First-principles data

orthorhombic Cs<sub>2</sub>MgICl<sub>3</sub> (Immm, #71) | EV93 | conduction-band effective mass: 0.46 m0
α-SnS (Pnma, #62), +2% uniaxial strain along [001] | optPBE-vdW | average volume per atom: 26.5 Å³ per atom; vs experiment: unstrained SnS (Pnma): volume 24.19 Å³/atom (diffraction)
monoclinic LaYSe<sub>4</sub> (C2/m, #12) | MS1 (remark: doubtful: the cell and its end members may not have kept one structure) | mixing enthalpy with respect to C2/m LaSe<sub>2</sub> and C2/m YSe<sub>2</sub>: 9.544 meV/atom
Zr2InC (R3m) | PBEsol | lowest ω<sub>opt</sub>(Γ) (< 0 if imaginary): 82.19 cm^-1